Computed values

| crystal | symmetry | system | experiment | method | volume [Å³/atom] |
|---|---|---|---|---|---|
| CuP2MoSe6 | C2 | - | - | rev-vdW-DF2 | 23 |
| Be2Si2P3As | Fmm2 | P1 order with 67% unlike pairs | - | HSE06 | 17 |
| C18H12N6NiS4 | P-1 | at 1 GPa | C18H12N6NiS4 (P-1) at ambient pressure: volume = 12.44 Å³/atom (100 K, diffraction) | LDA | 11 |
| Sc5Ge3 | No. 193 | [1-100] axis strained uniaxially by +0.8% | - | HSE06 | 20 |
| digallium pentatelluride (Ga2Te5) | No. 36 | [100] axis strained uniaxially by +0.8% | - | PET-MAD-S 1.6+D3(BJ) (machine-learned potential) | 32 |
| Fe5CoPd2Ni2 | No. 123 | +1% equibiaxial strain in (001) | - | PBEsol | 12 |
| Cd5Zn2Se7 | No. 160 | - | - | Stillinger-Weber (force field) | 26 |
| KIF | I4/mmm | - | - | r2SCAN | 28 |
| TlBi | I4/m | - | - | r2SCAN | 33 |
| SiP2O6F2 | No. 147 | - | - | MACE-MPA-0+D3(BJ) (machine-learned potential) | 12 |
| ZrTi2NbN4 | No. 160 | - | - | r2SCAN | 10 |
| Ba2Au5Sb2As | No. 115 | - | - | MACE-MPA-0 (machine-learned potential) | 27 |
| ScAgSe2 | No. 166 | - | - | PBEsol | 21 |
| calcium pyrotantalate (Ca2Ta2O7) | No. 12 | - | Ca2Ta2O7 (Fd-3m): volume = 12.67 Å³/atom (diffraction) | MACE-MPA-0 (machine-learned potential) | 16 |
| ordered Ga0.6Al0.4P0.8As0.2 | No. 160 | +0.5% equibiaxial strain in (0001) | - | r2SCAN | 21 |
| Nb8Ni | Fmmm | at 4 GPa | - | PBEsol | 16 |
| AlGa3Si4O14 | P1 | - | - | SevenNet-0 (machine-learned potential) | 11 |
| ordered TiNiGe0.25Si0.75 | No. 6 | [100] axis strained uniaxially by +1% | - | PET-OMat-S (machine-learned potential) | 13 |
| Au8Bi2Sb | No. 12 | - | - | PBEsol | 21 |
| Nb3Ru5Cu4 | No. 47 | - | - | MACE-MPA-0 (machine-learned potential) | 14 |
| CaCePd2As2 | No. 58 | - | - | MACE-MPA-0 (machine-learned potential) | 21 |
| ordered Ba0.5Sr0.5BiO3 | No. 8 | - | - | MACE-MPA-0 (machine-learned potential) | 17 |
| Hf2ZrTi3Sn3 | Amm2 | - | - | optB88-vdW | 21 |
| Mg7SnO8 | No. 166 | - | - | MACE-MPA-0 (machine-learned potential) | 10 |